{"compound": "LaRhGe3", "space_group": "I4mm", "system": "(100) surface, 4.5 Å film", "method": "optB88-vdW", "E_vac − E_F [eV]": 4.2}
{"compound": "(010)-oriented MnP-type nickel germanide surface", "system": "5.2 Å film", "method": "GGA-PBE", "E_vac − E_F [eV]": 4.4}
{"compound": "(110)-oriented tetragonal FeCoMnNi surface", "space_group": "P4mm", "system": "6.1 Å film", "method": "GGA-PBE", "E_vac − E_F [eV]": 4.7}
{"compound": "(110)-oriented B2 AlRu surface", "space_group": "Pm-3m", "system": "8.4 Å film", "method": "DFT-LDA", "E_vac − E_F [eV]": 4.9}
{"compound": "arsenolamprite (arsenic)", "system": "nanosheet, 5 layers", "method": "rev-vdW-DF2", "remark": "doubtful", "E_vac − E_F [eV]": 4.5, "experiment": "As (R-3m): work function = 3.75 eV (flagged relatively uncertain, photoemission)"}
{"compound": "TiTa3C3", "space_group": "R3m", "system": "(11-20) surface, 7.7 Å film", "method": "DFT-LDA", "E_vac − E_F [eV]": 4.1}
{"compound": "(110)-oriented cubic copper surface", "space_group": "Fm-3m", "system": "8.8 Å film", "method": "GGA-PBEsol", "E_vac − E_F [eV]": 4.5, "experiment": "work function = 4.56 eV (fcc, (110) face)"}
{"compound": "SiAl2", "space_group": "P-3m1", "system": "(10-10) surface, 12.3 Å film", "method": "PW91", "E_vac − E_F [eV]": 4.2}
{"compound": "(001)-oriented tetragonal ZnTi4As4Se surface", "space_group": "I4/mmm", "system": "10.1 Å film", "method": "GGA-PBEsol", "E_vac − E_F [eV]": 4.3}
{"compound": "lead", "system": "(0001)-oriented film, about 15 Å thick, with Sn for the outermost Pb", "method": "GGA-PBEsol", "E_vac − E_F [eV]": 4.0}
{"compound": "In", "space_group": "P63/mmc", "system": "(0001) surface, 19.4 Å film", "method": "r²SCAN+rVV10", "E_vac − E_F [eV]": 4.0, "experiment": "In (phase not stated): work function = 4.12 eV (polycrystal or average over low-index faces)"}
{"compound": "HfTeS2", "system": "Cl_Te defect in a sheet, 12.5% Cl", "method": "r2SCAN meta-GGA", "remark": "doubtful", "E_vac − E_F [eV]": 5.2}
{"compound": "(110)-oriented tetragonal Ti2MnCo surface", "space_group": "P4/mmm", "system": "6.2 Å film", "method": "GGA-PBEsol", "remark": "doubtful", "E_vac − E_F [eV]": 4.5}
{"compound": "(10-10)-oriented delafossite copper indium oxide surface", "space_group": "R-3m", "system": "4.8 Å film", "method": "GGA-PBE", "E_vac − E_F [eV]": 5.5}
{"compound": "(100)-oriented monoclinic Au3CuSn4 surface", "space_group": "C2/m", "system": "10.8 Å film", "method": "r2SCAN meta-GGA", "E_vac − E_F [eV]": 4.6}
{"compound": "(100)-oriented tetragonal LaFeSi surface", "space_group": "P4/nmm", "system": "4.0 Å film", "method": "GGA-PBEsol", "E_vac − E_F [eV]": 2.9, "experiment": "LaFeSi (P4/nmm): work function = 3.2 eV (powder)"}
{"compound": "(001)-oriented orthorhombic Ta2VC3 surface", "space_group": "Immm", "system": "9.3 Å film", "method": "GGA-PBE", "E_vac − E_F [eV]": 3.9}
{"compound": "3R-niobium diselenide", "space_group": "R3m", "system": "nanosheet, 3 layers", "method": "PBE+D3(BJ)", "remark": "doubtful: the result may have an error that comes from the set-up or the analysis", "E_vac − E_F [eV]": 5.6, "experiment": "NbSe2 (P63/mmc): work function = 5.9 eV"}
{"compound": "molybdenum disulfide", "system": "As_S defect in a sheet, 1 in 24", "method": "r2SCAN meta-GGA", "E_vac − E_F [eV]": 6.1}
{"compound": "monoclinic TiSnSe4", "space_group": "P2/m", "system": "nanosheet, 4 layers", "method": "r²SCAN+SOC", "E_vac − E_F [eV]": 5.9}
{"compound": "tin antimonide", "system": "(100)-oriented film, about 9 Å thick", "method": "DFT-LDA", "E_vac − E_F [eV]": 4.5}
{"compound": "(100)-oriented tetragonal TaNbSe8 surface", "space_group": "P422", "system": "6.0 Å film", "method": "DFT-LDA", "E_vac − E_F [eV]": 4.7}
{"compound": "(11-20)-oriented rhombohedral TiCrC2 surface", "space_group": "R-3m", "system": "5.9 Å film", "method": "GGA-PBEsol", "remark": "doubtful", "E_vac − E_F [eV]": 4.4}
{"compound": "rhombohedral carbon", "space_group": "R-3m", "system": "nanosheet, 2 layers", "method": "rVV10", "remark": "doubtful", "E_vac − E_F [eV]": 4.3, "experiment": "C (graphene monolayer, P63/mmc): work function = 4.47 eV (monolayer, UPS)"}